compound & symmetry & case & theory & remark & result & observed \\
\hline
crednerite CuMnO$_{2}$ & - & - & HSE06 & - & Λ at κ$_{cum}$/κ$_{L}$ = 0.5 (HSE06 phonon BTE, 300 K) 93.7 nm; 4-phonon scattering normalised by total scattering for heat-transporting modes at 300 K (phonon Boltzmann equation, HSE06 hybrid DFT) 13.1 % & - \\
half-Heusler ScPtBi & - & - & HSE06 & - & calculated E$_{g}$ 0.0 eV & - \\
tetragonal Ta$_{4}$SiB & #124 & - & r2SCAN & - & ρ 14.31 g/cm3; energy relative to competing phases 12 meV per atom; cohesive energy 7.71 eV per atom; electronic DOS g(E$_{F}$) 0.34 per eV per atom & - \\
K2PtTe2 & Cmc21 & - & r²SCAN+rVV10 & - & modulus of rigidity 9 GPa; tensile modulus 24 GPa & - \\
rhombohedral NaNbO$_{3}$ & #161 & - & r2SCAN & - & heat of formation -2.7 eV per atom & NaNbO3 (orthorhombic, Pbcm): formation enthalpy = -1287 kJ/mol, or -2.668 eV/atom (298 K) \\
tetragonal TaZn$_{2}$Al(111) surface & #123 & - & r2SCAN & - & work function Φ 4.7 eV & - \\
16H polytype of CdI$_{2}$ & #186 & - & r²SCAN+rVV10 & - & bulk elastic modulus 19 GPa & CdI2 (CdI2 type, P-3m1): bulk modulus = 18.04 GPa (298 K, isothermal, Hill average from single-crystal constants, Brillouin scattering) \\
orthorhombic Pr$_{2}$AgSi$_{3}$ & #44 & - & r2SCAN & - & modulus of rigidity 55 GPa; tensile modulus 138 GPa & - \\
tetragonal CuIn$_{2}$Se$_{4}$(211) surface & #82 & - & r²SCAN+rVV10 & perhaps lowered by a distortion & specific surface energy 0.5 J/m2 & - \\
trigonal SrRhTeO$_{6}$ & #149 & - & HSE06 & - & calculated E$_{g}$ 1.8 eV & - \\
Mg4Hg3Ga & P4/mmm & - & r²SCAN+rVV10 & - & average volume per atom 20 A^3/atom & - \\
cotunnite-type CaH2 & Pnma & (111) surface & r²SCAN+rVV10 & - & specific surface energy 0.8 J/m2 & - \\
rhombohedral Ba$_{3}$(BO$_{3}$)$_{2}$ & #167 & - & r2SCAN & - & heat of formation -3.0 eV per atom & - \\
rhombohedral Sb$_{8}$Se$_{3}$ & #166 & - & HSE06 & - & calculated E$_{g}$ 0.0 eV & - \\
cubic Sc$_{12}$Ni$_{6}$Si & #204 & - & r2SCAN & - & average volume per atom 19 A^3/atom & - \\
monoclinic BaMo$_{2}$O$_{4}$(PO$_{4}$)$_{2}$ & #14 & - & r2SCAN & - & total magnetic moment per atom 0.0 Bohr magnetons per atom & - \\
hexagonal SrNi$_{2}$Al$_{9}$(20$\bar{2}$1) surface & #191 & no spin & r2SCAN & - & specific surface energy 1.0 J/m2 & - \\
NbO(AsO4) & Cc & (010) surface & r2SCAN & - & specific surface energy 1.2 J/m2 & - \\
monoclinic TlSbO$_{4}$ & #14 & - & r2SCAN & - & calculated E$_{g}$ 0.7 eV & - \\
Li2FeSiO4 & Pmn21 & (110) surface & r2SCAN & - & specific surface energy 0.7 J/m2 & - \\
tetragonal YCo$_{2}$B$_{2}$ & #139 & - & r2SCAN & - & average volume per atom 12 A^3/atom & volume = 11.84 Å³/atom (diffraction) \\
La3Mg2Ga9 & Immm & - & r2SCAN & - & bulk elastic modulus 67 GPa & - \\
tetragonal AgIn$_{2}$PS$_{2}$ & #119 & - & r²SCAN+rVV10 & - & total magnetic moment per atom 0.0 Bohr magnetons per atom & - \\
CaLaMgTaO6 & Pc & - & r²SCANh & - & average volume per atom 12 A^3/atom & - \\
PrMo2Si2C & P4/mmm & - & isotropic Eliashberg theory in PBEsol & - & T$_{c}$ (isotropic Migdal–Eliashberg) 4.9 K & - \\
orthorhombic LaI$_{2}$Br(001) surface & #36 & - & r²SCAN+rVV10 & - & specific surface energy 0.2 J/m2 & - \\
Cu2ZnIn2S5 & Cm & - & r²SCAN+rVV10 with independent particles and HSE06's gap, at long wavelengths & - & long-wavelength birefringence in the independent-particle approximation 0.090; independent-particle refractive index in the long-wavelength limit 2.63 & - \\
monoclinic Ti$_{2}$V$_{2}$O$_{7}$ & #12 & - & r²SCAN+U & - & heat of formation -2.9 eV per atom & - \\
normandite (NaCaMnTiSi$_{2}$O$_{8}$F) & - & - & r²SCAN+U & - & total magnetic moment per atom 0.0 Bohr magnetons per atom & - \\
trigonal TlScMo$_{2}$O$_{8}$ & #164 & - & r2SCAN & - & heat of formation -2.4 eV per atom & - \\
orthorhombic Cs$_{2}$ZnZrSe$_{4}$(013) surface & #70 & - & r²SCAN+rVV10 & - & specific surface energy 0.2 J/m2 & - \\
orthorhombic FeB(111) surface & #63 & - & r2SCAN & - & work function Φ 5.0 eV & FeB (Pnma): work function = 3.6 eV \\